[HSE06@PBE] gold aluminum selenide AuAlSe2 in Pmn21: computed band-gap energy = 0.97 eV
[PBE+D3(BJ)] terbium lanthanum telluride TbLaTe6 in Amm2, freestanding sheet, 1-layer (remark: not the ground state): computed band-gap energy = 0.00 eV
[HSE06@PBE] rock-salt RbH in Fm-3m, (001) surface, 11.9 Å film: computed band-gap energy = 3.53 eV; vs experiment: bulk RbH (Fm-3m): optical gap 4.91 eV (at an unstated temperature, by optical transmission)
[GGA-PBE] titanium tin sulfide TiSnS4 in Imma, (110) surface plane, 7.5 Å slab: computed band-gap energy = 0.60 eV
[GGA-PBEsol] niobium oxide NbO2 in C2/m, (001) surface plane, 18.9 Å slab: computed band-gap energy = 0.00 eV; vs experiment: bulk NbO2 (I41/a): band gap 0.88 eV
[GGA-PBE] HfZr2Sn3N8 in C2/m: computed band-gap energy = 0.00 eV
[HSE06@PBE] Mo3SSe5 in Cm, freestanding sheet, 1-layer: computed band-gap energy = 2.09 eV
[r²SCAN+rVV10] WMoS4 in C2/m: computed band-gap energy = 0.91 eV; vs experiment: WMoS4 (alloy, P63/mmc): band gap 1.4 eV (photoluminescence at ambient conditions)
[HSE06+D3(BJ)] intermetallic GaBi, (110) surface slab, approximately 11 Å thick, with Sb on the outermost Bi sites: computed band-gap energy = 0.42 eV
[LDA] cadmium zinc chloride CdZnCl4 in C2/m, freestanding sheet, 2L: computed band-gap energy = 3.60 eV
[GGA-PBEsol] nickel hydride NiH in Fm-3m, (001) surface plane, 7.3 Å slab: computed band-gap energy = 0.00 eV
[PBE0@PBE] cubic SrF2 in Fm-3m, (110) surface plane, 10.2 Å slab: computed band-gap energy = 8.16 eV
[HSE] PbSiC2 in P-4m2: computed band-gap energy = 1.85 eV
[r²SCAN] wurtzite AlP in P63mc, (10-10) surface plane, 16.8 Å slab: computed band-gap energy = 2.16 eV; vs experiment: bulk AlP (F-43m): band gap 2.45 eV (300 K)
[HSE] lead tin selenide Pb4SnSe5 in I4/mmm, (100) surface plane, 6.4 Å slab: computed band-gap energy = 0.00 eV
[r²SCAN] wolframite InTaO4, (010) surface plane, 5.8 Å slab: computed band-gap energy = 3.46 eV
[HSE] indium aluminum gallium selenide In3AlGa2Se6, freestanding sheet: computed band-gap energy = 2.67 eV
[HSE06@PBE] cesium rubidium hydride CsRbH2 in R-3m, (11-20) surface plane, 4.4 Å slab: computed band-gap energy = 3.19 eV
[PBE+D3(BJ)] CaCdCl4 in C2/m, sheet, 2 layers: computed band-gap energy = 3.96 eV
[HSE06@PBE] diamond cubic Si in Fd-3m, (001) surface plane, slab thickness 16.3 Å, H-passivated: computed band-gap energy = 1.52 eV; vs experiment: bulk Si (diamond cubic, Fd-3m): band gap 1.12 eV (300 K, absorptance spectroscopy with Tauc analysis)
[HSE06+D3(BJ)] rubidium potassium hydride RbKH2 in R-3m, (11-20) surface plane, 4.1 Å slab: computed band-gap energy = 3.29 eV
[GGA-PBEsol] TiVGeSi3 in C222: computed band-gap energy = 0.00 eV
[GLLB-SC] lead tin oxide PbSnO2 in P4/nmm, freestanding sheet, 1-layer: computed band-gap energy = 4.95 eV
[PBE+D3] CuTe2Br, freestanding sheet: computed band-gap energy = 0.87 eV